Computed values

1. trigonal Mo1 Se4 W1 (P-3m1, No. 164): r2SCAN+SOC (remark: The undoped crystal's own electrons and holes change the coefficient by 10 μV/K or more up to 10¹⁸ per cm³ at 900 K, and the second set's often at heavier doping and lower temperature too. Those values hang on the gap, and on giving electrons and holes the same relaxation time. r2SCAN usually makes a gap too narrow. HSE06 gives these bands a gap of 1.31 eV) intrinsic a-axis thermopower at 600 K -41 μV/K, intrinsic a-axis thermopower at 900 K 12 μV/K
2. tetragonal S5 Sn1 Sr4 (I4, No. 79), temperature: 300 K: r2SCAN+rVV10 frequency ω at which the normalized cumulative κ_L reaches 50% 37 1/cm, frequency ω at which the normalized cumulative κ_L reaches 90% 133 1/cm
3. rhombohedral Ni4 O8 Zn1 (R-3m, No. 166): r2SCAN+U root-mean-square displacement of Zn along one axis at 298 K 0.086 Å, root-mean-square displacement of Ni along one axis at 298 K 0.060 Å, root-mean-square displacement of O along one axis at 298 K 0.070 Å
4. trigonal O6 Pd2 Zr1 (P-31m, No. 162): HSE06 electronic contribution to the dielectric constant 7.25, refr. index 2.69, birefringence 0.335, sub-bandgap reflectance 0.210, electronic polarizability 16.4 Å³ per formula unit
5. Co4Nb2O9 (P-3c1): HSE06 electronic contribution to the dielectric constant 4.83, refr. index 2.20, birefringence 0.089, sub-bandgap reflectance 0.140, electronic polarizability 21.9 Å³ per formula unit
6. monoclinic Ag1 Cr1 O6 Te1 (Cc, No. 9): r2SCAN and HSE06 elastic modulus c44 28.2 GPa, elastic modulus c55 26.5 GPa, elastic modulus c66 48.7 GPa, elastic modulus c15 9.9 GPa, elastic modulus c25 1.2 GPa, elastic modulus c35 9.5 GPa
7. AgTaO3 (P4/mbm), holes: r2SCAN+SOC S at carrier concentration 1e+18 cm⁻³ and T = 600 K 748 μV/K, S at carrier concentration 1e+19 cm⁻³ and T = 600 K 550 μV/K, S at carrier concentration 1e+20 cm⁻³ and T = 600 K 358 μV/K, S at carrier concentration 1e+21 cm⁻³ and T = 600 K 201 μV/K
8. orthorhombic Nb1 O7 Y3 (C2221, No. 20), n-type conduction: r2SCAN+SOC S at carrier concentration 1e+18 cm⁻³ and T = 900 K -750 μV/K, S at carrier concentration 1e+19 cm⁻³ and T = 900 K -552 μV/K, S at carrier concentration 1e+20 cm⁻³ and T = 900 K -355 μV/K, S at carrier concentration 1e+21 cm⁻³ and T = 900 K -167 μV/K
9. monoclinic La3 N1 O1 Se2 (C2/m, No. 12), temperature: 300 K: r2SCAN frequency below which phonons contribute 50% of κ_L in 100 nm grains 64 1/cm, frequency below which phonons contribute 90% of κ_L in 100 nm grains 162 1/cm
10. orthorhombic Ba1 S2 Zn1 (Pnma, No. 62): r2SCAN+rVV10 high-frequency edge of the phonon DOS 388 1/cm, ω_LO,max at Γ 388 1/cm, first moment of the normalized phonon density of states 165 1/cm, first-moment Debye temperature 317 K, largest frequency gap in the phonon band structure 0 1/cm, zero-point energy 30.7 meV per atom
11. cubic Ta1 W1 (Fd-3m, No. 227): r2SCAN superconducting gap parameter Δ 0.041 meV, London penetration depth λ_L 30 nm, superconducting coherence length 2700 nm, Sommerfeld constant γ including the electron-phonon factor (1 + λ) 4.8 mJ/(K² mol of formula units), total density of states at E_F (spin up + spin down) 0.72 per eV per atom, plasma energy ħω_p 7.9 eV
12. HoCrTeO6 (P-31c): r2SCAN+U and HSE06 frequency of the most intense IR-active phonon 474 1/cm, intensity of the strongest infrared line 2289 km/mol, total infrared intensity 6591 km/mol, max. polar LO freq. 749 1/cm
13. rhombohedral O1 Zn1 (R3m, No. 160): r2SCAN elastic modulus c11 213 GPa, elastic modulus c12 129 GPa, elastic modulus c13 110 GPa, elastic modulus c33 231 GPa, elastic modulus c44 36.3 GPa, elastic modulus c14 -11.6 GPa
14. cubic Cl6 Pt1 Tl2 (Fm-3m, No. 225): r2SCAN+rVV10 theoretical minimum direct band gap with spin-orbit coupling 1.67 eV
15. triclinic O7 Si2 V2 (P-1, No. 2), temperature: 300 K: r2SCAN+U frequency below which phonons contribute 50% of κ_L in 100 nm grains 128 1/cm, frequency below which phonons contribute 90% of κ_L in 100 nm grains 377 1/cm
16. cubic double perovskite BaBiO3: r2SCAN K 121 GPa; vs lab value: BaBiO3 (C2/m): bulk modulus 157 GPa (high-pressure X-ray diffraction)
17. Cs3Bi2Br9 (P-3m1), electrons: r2SCAN+SOC S at carrier concentration 1e+18 cm⁻³ and T = 900 K -616 μV/K, S at carrier concentration 1e+19 cm⁻³ and T = 900 K -418 μV/K, S at carrier concentration 1e+20 cm⁻³ and T = 900 K -226 μV/K, S at carrier concentration 1e+21 cm⁻³ and T = 900 K -52 μV/K
18. orthorhombic Ge1 Se2 Sr1 (Pmc21, No. 26), n-type conduction: HSE06+SOC S at carrier concentration 1e+18 cm⁻³ and T = 600 K -450 μV/K, S at carrier concentration 1e+19 cm⁻³ and T = 600 K -256 μV/K, S at carrier concentration 1e+20 cm⁻³ and T = 600 K -96 μV/K
19. orthorhombic Ge1 Li2 O4 Zn1 (Pmn21, No. 31): r2SCAN centre wavenumber of the strongest Raman band 739 1/cm, area percentage of the strongest Raman peak 39, scattering efficiency of the strongest Raman line 83 ×10⁻⁹ per cm per sr, total Raman scattering efficiency S 210 ×10⁻⁹ per cm per sr, Tr(ε_∞)/3 3.10
20. beta-ZrI2: HSE06+SOC n_i(600 K) 4.4e+17 per cm³, n_i(900 K) 7.4e+18 per cm³
21. orthorhombic Ga1 La1 O3 (Imma, No. 74): r2SCAN theoretical E_g (direct) 4.32 eV; vs lab value: Ga1 La1 O3 (Pnma): band gap 4.4 eV
22. tetragonal Ca2 Ge1 N4 Si1 (I-4, No. 82): r2SCAN electronic contribution to the dielectric constant 4.91, ε_ion 9.66, refr. index 2.22, birefringence 0.052, sub-bandgap reflectance 0.143, electronic polarizability 13.5 Å³ per formula unit
23. monoclinic B2 S4 Sr1 (P21/c, No. 14), n-type conduction: r2SCAN+SOC S at carrier concentration 1e+18 cm⁻³ and T = 900 K -744 μV/K, S at carrier concentration 1e+19 cm⁻³ and T = 900 K -545 μV/K, S at carrier concentration 1e+20 cm⁻³ and T = 900 K -347 μV/K, S at carrier concentration 1e+21 cm⁻³ and T = 900 K -152 μV/K
24. wurtzite ZnTe (P63mc, No. 186), n-type conduction: PBEsol on HSE06 bands+SOC 300 K drift mobility 1400 cm2/V·s, density-of-states-weighted mobility at room temperature 57 cm2/V·s, diffusion coefficient D at room temperature 36 cm²/s, transport lifetime τ_tr at room temperature 98 fs, acoustic phonon contribution to resistivity (to the nearest 5%) 5, conductivity effective mass at room temperature 0.13 m0
25. orthorhombic Cs2 Te5 (Cmcm, No. 63): r2SCAN+SOC (remark: The undoped crystal's own electrons and holes change the coefficient by 10 μV/K or more up to 10¹⁸ per cm³ at 600 K and up to 10¹⁹ at 900 K, and the second set's often at heavier doping and lower temperature too. Those values, of which some even have their sign reversed, hang on the gap, and on giving electrons and holes the same relaxation time. r2SCAN usually makes a gap too narrow. HSE06 gives these bands a gap of 0.83 eV) undoped electrical conductivity over relaxation time at room temperature 0.00014 ×10¹⁸ per Ω m s, undoped electrical conductivity over relaxation time at 600 K 0.046 ×10¹⁸ per Ω m s, undoped electrical conductivity over relaxation time at 900 K 0.43 ×10¹⁸ per Ω m s
26. triclinic As2 Cu1 Mg2 O8 (P-1, No. 2), temperature: 300 K: r2SCAN cubic anharmonicity of the forces at classical thermal amplitudes as a percentage of the harmonic term 16, four-phonon percentage of the total scattering rate of heat-carrying phonons 6, Wigner coherence term as a percentage of total κ_L 3
27. monoclinic Ba1 Ga1 S4 Y1 (P21/m, No. 11), n-type conduction: HSE06+SOC S at carrier concentration 1e+18 cm⁻³ and T = 900 K -573 μV/K, S at carrier concentration 1e+19 cm⁻³ and T = 900 K -376 μV/K, S at carrier concentration 1e+20 cm⁻³ and T = 900 K -188 μV/K
28. Ba2SeS (R-3m): r2SCAN+rVV10 rms vibrational amplitude of barium in the c direction at 298 K 0.101 Å, u_rms of Ba perpendicular to c at 298 K 0.101 Å, rms vibrational amplitude of selenium in the c direction at 298 K 0.104 Å, u_rms of Se perpendicular to c at 298 K 0.105 Å, rms vibrational amplitude of sulfur in the c direction at 298 K 0.107 Å, u_rms of S perpendicular to c at 298 K 0.107 Å
29. trigonal Ba1 Ir1 O6 Ti1 (P312, No. 149), temperature: 600 K: r2SCAN grain-interior phonon thermal conductivity parallel to a at 100 nm grain size 1.9 W/(m K), lattice thermal conductivity along the b axis within a single 100 nm grain 1.9 W/(m K), lattice thermal conductivity κ_L of an individual 100 nm crystallite along the c axis 1.0 W/(m K)
30. trigonal Lu2 O2 S1 (P-3m1, No. 164): r2SCAN specific heat at constant volume at 298 K 0.253 kJ/(kg K)
31. rhombohedral Cd5 S1 Te4 (R3m, No. 160), p-type transport: r2SCAN+SOC (remark: The undoped crystal's own electrons and holes change the coefficient by 10 μV/K or more up to 10¹⁸ per cm³ at 600 K and up to 10¹⁹ at 900 K, and the second set's often at heavier doping and lower temperature too. Those values hang on the gap, and on giving electrons and holes the same relaxation time. r2SCAN usually makes a gap too narrow. HSE06 gives these bands a gap of 0.84 eV) S at carrier concentration 1e+18 cm⁻³ and T = 600 K 437 μV/K, S at carrier concentration 1e+19 cm⁻³ and T = 600 K 268 μV/K, S at carrier concentration 1e+20 cm⁻³ and T = 600 K 122 μV/K, S at carrier concentration 1e+21 cm⁻³ and T = 600 K 64 μV/K
32. orthorhombic K2 O6 Si2 Zn1 (C2221, No. 20): r2SCAN (remark: signs depend on the cell's orientation) optical-phonon contribution to the Pockels tensor element r63 0.77 pm/V, optical-phonon contribution to the Pockels tensor element r41 0.22 pm/V, optical-phonon contribution to the Pockels tensor element r52 0.01 pm/V